DFT results

θ-Al2O3 in C2/m, No. 12, +0.8% equibiaxial strain in (001); DFT (PBEsol); V/N 9.6 A^3/atom; vs measured: unstrained Al2O3 (C2/m): volume 9.37 Å³/atom (diffraction)
InGa2As3 in I-4m2, No. 119, -1.2% equibiaxial strain in (001); GFN1-xTB (tight binding); V/N 24.3 A^3/atom
Ni4Ti2V2Ge7 in I4/mmm, No. 139; DFT (PBE); heat of formation -0.37 eV atom⁻¹
SnMoSSe3 in P3m1; DFT (PBEsol) (remark: doubtful: it includes the strain energy of another functional's geometry); heat of formation -0.32 eV atom⁻¹
LaYO3 in P-3m1, No. 164; HSE06@PBE; calculated smallest direct gap 5.726 eV
Eu2TeSe in R-3m; DFT (PBE); calculated E_g 0.00 eV
In3AsSb2 in Imm2, No. 44, +1.5% equibiaxial strain in (001); DFT (PBEsol); frequency of the lowest Γ-point optical mode (negative values denote imaginary frequencies) 40.55 cm⁻¹
WTeMo2O12 in P4, -0.75% biaxial strain in the (100) plane; DFT (PBEsol); E_strained − E_unstrained 1.444 meV/atom; avg. in-plane stress (+ = tension) -2.332 GPa
Nb6AlAs in Pm-3, No. 200, constrained to the Nb6AlSb lattice; DFT (PBEsol); mean nearest-neighbor separation 2.659 angstrom; average distance from the As site to its 12 nearest neighbors 2.898 angstrom
Mn2FeNi in P4/mmm, No. 123; optB88-vdW; density of states at the Fermi energy 0.846 states/eV per atom; average Fermi velocity 2.468 10⁵ m/s; spin polarization near the Fermi level 31.02 %; largest single-site spin moment (m_max) 2.967 Bohr magnetons
ordered Hg0.5Zn0.5S0.5Se0.5 in P3m1, No. 156; HSE06@PBE; calculated E_g 1.27 eV
δ-Al3Ni2 in P-3m1; MACE-MPA-0 (machine-learned potential); heat of formation -0.61 eV atom⁻¹; vs measured: formation enthalpy -282.42 kJ/mol (298 K)
ordered ZnSe0.5Te0.5 in R3m, No. 160, [0001] axis strained uniaxially by +2%; DFT (PBEsol); a 4.125 angstrom; length of lattice vector c 20.69 angstrom; ρ 5.511 g cm⁻³; mean nearest-neighbor separation 2.502 angstrom; shortest Se–X distance (X in the first shell) 2.457 angstrom; maximum first-shell Se–neighbour separation r_max 2.505 angstrom
Mg3ZnSe4 in C2/m; DFT (PBEsol) (remark: doubtful); static dielectric constant κ 27.0
SrCo3O4 in Pm-3m, No. 221; DFT (PBEsol); largest single-site spin moment (m_max) 2.599 Bohr magnetons
Cs2Al2SO3 in R-3m, No. 166, -0.75% equibiaxial strain in (0001); DFT (PBE); conduction-band effective mass 0.34 m₀
MgZnSe2 in Imma; PET-OMat-S (machine-learned potential); highest phonon frequency at q = 0 for the cell used in the calculation 292.2 cm⁻¹; total-energy difference E − E(ordered R-3m) -6.831 meV/atom
CdAgCu in Imma, No. 74, +2% (010) biaxial strain, out-of-plane dimension fixed; DFT (PBEsol); D(E) averaged from about 0.2 eV below to about 0.2 eV above E_F 0.352 states/eV per atom; E_strained − E_unstrained 8.242 meV/atom; avg. in-plane stress (+ = tension) 3.985 GPa
NbPC in R-3m, No. 166; PET-OMat-S (machine-learned potential) (remark: doubtful: it includes the strain energy of another functional's geometry); heat of formation 0.49 eV atom⁻¹
Li2Si2O5 in Ccc2, No. 37, +3% (001) biaxial strain, out-of-plane dimension fixed; HSE06@PBE; calculated E_g 6.86 eV
Cd2PI in R-3m, No. 166; MACE-MPA-0 (machine-learned potential); single-crystal elastic constant C44 8.88 GPa; ν_VRH 0.370; longitudinal wave velocity of the polycrystalline aggregate 3.238 km/s; polycrystalline shear wave velocity 1.470 km/s; Debye temperature Θ_D from the average sound velocity 166.2 K
ordered Hf0.5Zr0.5O2 in Cmmm, No. 65, [100] axis strained uniaxially by +1%; PET-MAD-S 1.6 (machine-learned potential); E_strained − E_unstrained 1.499 meV/atom; uniaxial stress σ (positive in tension) 3.774 GPa
MnIrGa2 in P4/mmm, No. 123, [100] axis strained uniaxially by +0.5%; DFT (PBEsol); net magnetization 0.58 μB/atom
PbGe3 in P3m1; DFT-LDA; single-crystal elastic constant C13 27.20 GPa; single-crystal elastic constant C33 127.0 GPa; single-crystal elastic constant C44 29.64 GPa